Simulation summary

Within DFT (PBE), a (110) slab of tetragonal Y₂Sc₂InN₅ (I4/mmm) (4.7 Å slab) is found to have an electron affinity of 2.9 eV. Within DFT (PBE), the (100) surface of KLaHf2O6 (Imm2) (5.9 Å film) is found to have a surface energy of 0.9 J/m2. Within PW91, Sb at the As position (site 3 of 5) in monoclinic ordered ZrAs₁.₂₅P₀.₇₅ (Pm) (Sb doping level: 10%) is found to have a density of states within about 0.4 eV of the Fermi level of 0.185 states/eV per atom. Se substituting for I in LiI (P63mc) (1 in 18) was studied in PBE0, where its calculated widest gap near the Fermi level equals 3.676 eV, its calculated gap between filled and empty levels equals 2.406 eV, its net spin moment of the cell equals 1 μB and its largest spin moment on one atom equals 0.488 μB. Measurements on LiI (P63mc) find an optical gap of 6.12 eV (film, exciton spectrum). Cl at the S position in a sheet of WSSe (on 1 of 12 sublattice sites) was studied in GFN1-xTB (tight binding), where its calculated widest gap near the Fermi level equals 1.798 eV and its calculated gap between filled and empty levels equals 0.000 eV. A (001) slab of monoclinic CoPdGe₂ (P2₁) (14.6 Å slab) was studied in DFT-LDA, where its density of states within about 0.2 eV of the Fermi level equals 0.566 states/eV per atom. A neutral Zn monovacancy in rhombohedral ordered Mg₀.₅Zn₀.₅O (R-3m) (supercell of 32 atoms) was studied in DFT (r2SCAN), where its mean outward shift of the defect site's first shell of neighbours equals 0.109 Å and its largest shift of a host atom equals 0.137 Å. A (11-20) slab of trigonal Cd₃Se₂Te (P3m1) (8.8 Å slab) was studied in DFT (PBEsol), where its surface energy equals 0.3 J/m2. Within DFT (PBEsol), cubic Nb₄Co₄Sn₃Pb (P-43m) is found to have a lattice constant a of 5.912 Å. Within PBEsol+D3, ZnAg3 (P63/mmc) is found to have a density of states within about 0.4 eV of the Fermi level of 0.278 states/eV per atom. Within MACE-MPA-0 (machine-learned potential), Se at the S position in rock-salt SrS (Fm-3m) (on 1 of 27 sublattice sites) is found to have a substitution energy of 0.2 eV. The (001) surface of α-MgH2 (P42/mnm) (9.0 Å film) was studied in PBE+D3, where its electron affinity equals 1.9 eV.